Calculated properties

r2SCAN run on CeNiSi (space group I4₁md) finished: average Bader volume per Ce atom = 20.1 Å3, average Bader volume per Ni atom = 17.0 Å3, average Bader volume per Si atom = 19.5 Å3
r2SCAN run on Y₃PtIn₃Si₂ (space group P-62m) finished: average Bader volume per Y atom = 16.4 Å3, average Bader volume per Pt atom = 26.0 Å3, average Bader volume per In atom = 21.7 Å3, average Bader volume per Si atom = 27.3 Å3
r2SCAN run on rhombohedral barium bismuthate finished: number of 2p electrons per oxygen atom in filled states = 5.1, band center ε_2p − E_VBM of occupied O states = -2.83 eV
r2SCAN+rVV10 run on C13H13BrN2O4 (space group P-1) finished: formation energy per atom = -0.13 eV atom⁻¹
r2SCAN run on Sc₂Pt₂Ga (space group C2/c) finished: plasma frequency = 2.90 eV, Fermi-surface rms average of vF = 3.25 ×10⁵ m/s, figure of merit ρ0λ = 21.3 ×10⁻¹⁶ Ω m², ωp,min = 2.13 eV, ħω_p (max) = 3.40 eV, product of resistivity and electron mean free path along the most favourable axis = 16.5 ×10⁻¹⁶ Ω m²
HSE06 run on Ag₂GaAlS₄ (space group I-4) finished: calculated minimum vertical gap between the valence and conduction bands = 2.71 eV, calculated band gap in the presence of spin-orbit coupling = 2.69 eV
HSE06 run on BiFeO3 (space group Pm) finished: largest magnitude of the magnetisation integrated over one Fe-centred atomic sphere = 3.81 μ_B, largest magnitude of the magnetisation integrated over one O-centred atomic sphere = 0.21 μ_B [experiment: BiFeO3 (R3c): ordered moment 3.9 μB (for Fe, give or take 0.2, including the spin that spreads onto neighbouring oxygen, at 5 K, by inelastic neutron scattering, on a single crystal)]
r2SCAN run on YNb₂Ge₂ (space group I4/mmm) finished: average interband contribution to Im(ε) in the 800–2500 nm range = 19
r2SCAN+rVV10 run on IrHCl4 (space group C2/c) finished: conduction-band effective mass along the [101] axis = 0.81 mₑ, effective mass of electrons at an angle of 6° to [10−1] = 16 mₑ, conduction-band effective mass along b = 22 mₑ
r2SCAN run on Zr₂As (space group P-62m) finished: N_4d(EF) of Zr in states/(eV·Zr atom) = 0.95, N_4s(EF) of As in states/(eV·As atom) = 0.010, N_4p(EF) of As in states/(eV·As atom) = 0.12
r2SCAN run on RaH₂SiP₄O₁₄ (space group P-1) finished: electron band mass = 0.52 mₑ
r2SCAN+rVV10 run on Tl₄SrBr₆ (space group R-3c) finished: minimum Sr–Br interatomic distance = 2.99 angstrom, minimum Tl–Br interatomic distance = 3.30 angstrom